DFT results

orthorhombic Pb2AsTaO6 in Amm2, No. 38 (-1% uniaxial strain along [001]) was studied in GGA-PBEsol, where its strain energy Es equals 0.451 meV/atom and its longitudinal stress in uniaxial tension (+) or compression (−) equals -0.672 GPa.
Within GFN1-xTB (tight binding), monoclinic Al2Ga3InP6 in Pm, No. 6 (+0.5% uniaxial strain along [010]) is found to have a mean atomic volume of 22.6 Å^3/atom.
Within PET-OMAD-S (machine-learned potential), tetragonal Cd2SSe in P-4m2, No. 115 (-1.2% biaxial strain in the (001) plane) is found to have a strain energy Es of 1.035 meV/atom and an average in-plane stress (σxx + σyy)/2 (tensile > 0) of -0.528 GPa.
hexagonal Na3P in P63/mmc was studied in CHGNet 0.3.0 (machine-learned potential), where its mean atomic volume equals 23.6 Å^3/atom. Measurements on it find a volume of 23.32 Å³/atom (165 K, diffraction).
Within GGA-PBEsol, rhombohedral GaInNSb in R3m, No. 160 (+2.4% biaxial strain in the (0001) plane) is found to have a density of electronic states g(E) within roughly 0.2 eV on either side of the Fermi level of 0.204 states/eV per atom and an average in-plane stress (σxx + σyy)/2 (tensile > 0) of 2.951 GPa.
trigonal NiCo2Ir in P3m1, No. 156 was studied in r²SCAN, where its density of electronic states g(E) within roughly 0.2 eV on either side of the Fermi level equals 0.961 states/eV per atom, its spin polarisation near the Fermi level equals -54.24 % and its largest on-site spin moment equals 1.988 μB.
Within LDA, MoSSe in P63mc is found to have a formation energy from the elements of -0.91 eV/atom.
Within GFN1-xTB (tight binding), ZnGa6SiN8 in P-42m (+2.4% shear strain between [110] and [001]) is found to have a strain energy Es of 1.361 meV/atom and a τ of 1.424 GPa.
Within GGA-PBEsol, hexagonal rubidium antimonide (+1.2% biaxial strain in the (0001) plane) is found to have a lattice parameter a of 6.364 angstrom, a lattice parameter c of 11.09 angstrom, a crystallographic density Dx of 3.229 g cm⁻³, a mean nearest-neighbor separation of 3.675 angstrom, a distance from antimony to the closest atom in its first coordination shell of 3.674 angstrom and a longest Sb bond length in the first coordination shell of 4.123 angstrom. Experiment gives unstrained Rb3Sb (P63/mmc) a = 6.28, c = 11.18 Å (powder, X-ray diffraction). Experiment gives unstrained Rb3Sb (cubic) a density of 3.64 g/cm³ (X-ray density).
cubic cesium tin bromide was studied in CHGNet 0.3.0 (machine-learned potential), where its polycrystalline shear modulus in the Voigt-Reuss-Hill approximation equals 1.45 GPa, its modulus of elasticity (Hill average) equals 4.23 GPa, its C11 equals 25.12 GPa, its C12 equals 14.81 GPa, its C44 equals 0.38 GPa and its Hill-averaged Poisson ratio equals 0.461.
Within GGA-PBE, LaCrGe3 in P63/mmc (-1.5% uniaxial strain along [11-20]) is found to have a lattice parameter a of 6.206 angstrom, a lattice parameter c of 5.774 angstrom, a crystallographic density Dx of 7.118 g cm⁻³, a mean nearest-neighbor separation of 2.619 angstrom, a distance from chromium to the closest atom in its first coordination shell of 2.502 angstrom and a longest Cr bond length in the first coordination shell of 2.518 angstrom. Experiment gives unstrained LaCrGe3 (P63/mmc) a = 6.176, c = 5.745 Å (295 K, neutron powder diffraction).
Within GGA-PBE, cubic tungsten in Im-3m, No. 229 (-4.5% biaxial strain in the (001) plane, other dimensions held) is found to have a density of electronic states g(E) within roughly 0.2 eV on either side of the Fermi level of 0.464 states/eV per atom, an average electron speed at the Fermi level of 8.811 10⁵ m/s, a strain energy Es of 164.6 meV/atom and an average in-plane stress (σxx + σyy)/2 (tensile > 0) of -40.55 GPa.
Within r²SCAN+rVV10, Sb2Se3 in C2/m is found to have a calculated smallest direct gap of 0.350 eV. When Sb2Se3 (orthorhombic, Pnma) is measured, the smallest direct gap is 1.17 eV (298 K).
Within r²SCAN, tetragonal Nb2CaBaO6 in P4/mmm, No. 123 (+1.5% uniaxial strain along [100]) is found to have a mean atomic volume of 13.4 Å^3/atom.
Within revTPSS, LaOs2Si2 in I4/mmm is found to have a density of electronic states g(E) within roughly 0.2 eV on either side of the Fermi level of 0.516 states/eV per atom.
Within r²SCAN, Cd2TiSnO6 in R3 is found to have a lattice parameter a of 5.387 angstrom, a lattice parameter c of 14.96 angstrom, a crystallographic density Dx of 6.458 g cm⁻³, a mean nearest-neighbor separation of 2.029 angstrom, a distance from tin to the closest atom in its first coordination shell of 2.034 angstrom and a longest Sn bond length in the first coordination shell of 2.124 angstrom.
Ni2PdIn3 in Cmmm was studied in PET-OMat-S (machine-learned potential), where its formation energy from the elements equals -0.28 eV/atom.
Within WC, rhombohedral barium hexafluorogermanate in R-3m, No. 166 (+1.6% biaxial strain in the (0001) plane) is found to have a strain energy Es of 2.276 meV/atom and an average in-plane stress (σxx + σyy)/2 (tensile > 0) of 1.615 GPa.
Within revPBE, cubic CoPtW6 in Pm-3, No. 200 (remark: doubtful: it includes the strain energy of another functional's geometry) is found to have a formation energy from the elements of 0.13 eV/atom.
monoclinic MgNaBO3 in C2/c, No. 15 was studied in GGA-PBE, where its harmonic average of the effective mass of holes over crystal directions equals 1.601 m₀.
cubic HgFe3C in Pm-3m, No. 221 was studied in LDA, where its density of electronic states g(E) within roughly 0.2 eV on either side of the Fermi level equals 0.764 states/eV per atom, its spin polarisation near the Fermi level equals -68.45 % and its largest on-site spin moment equals 1.334 μB.
Within GGA-PBEsol, hexagonal barium in P63/mmc, No. 194 is found to have a mean atomic volume of 59.0 Å^3/atom. When Ba (Im-3m) is measured, the volume is 62.50 Å³/atom (5 K, diffraction).
Within GGA-PBE, tetragonal hafnium titanate in I-4m2, No. 119 (at 15 GPa) is found to have a static εr of 204.2. Measurements on HfTiO4 (alloy, Pbcn) at ambient pressure find a static permittivity of 33 (293 K, dielectric measurement at 1 kHz).
trigonal In8Se5S3 in P3m1, No. 156 was studied in HSE06@PBE, where its calculated smallest direct gap equals 0.969 eV.
Within GGA-PBEsol, HfZr2SiO8 in Pmmm is found to have a mean atomic volume of 11.5 Å^3/atom.
A sheet of tin(II) iodide (on the lattice of GeI2) was studied in GGA-PBE, where its calculated smallest direct gap equals 2.612 eV.
NaLiBr2 in P4/mmm was studied in PET-MAD-S 1.6 (machine-learned potential), where its bulk modulus B0 equals 24 GPa.
Within optB88-vdW, trigonal CuGe2SnTe5 in P3m1, No. 156 is found to have a calculated band gap Eg of 0.00 eV.
tetragonal hafnium oxide (at 7.5 GPa) was studied in GGA-PBE, where its calculated smallest direct gap equals 4.774 eV. Experiment gives HfO2 (monoclinic, P21/c) at ambient pressure a smallest direct gap of 5.61 eV (powder, 300 K, diffuse reflectance).
Within PET-OMAD-S (machine-learned potential), rhombohedral V2Ti3N5 in R-3m, No. 166 (+2% uniaxial strain along [0001]) is found to have a mean atomic volume of 9.0 Å^3/atom.
hexagonal BiAg3 in P-6m2, No. 187 was studied in r²SCAN (remark: doubtful: it includes the strain energy of another functional's geometry), where its ΔE relative to Pm-3m equals 107.9 meV/atom.
A sheet of platinum ditelluride (+2.25% uniaxial strain along a shortest lattice vector) was studied in GGA-PBE, where its harmonic average of the effective mass of holes over crystal directions equals 0.504 m₀, its strain energy Es equals 4.064 meV/atom and its uniaxial stress (tension positive) equals 1.315 N/m.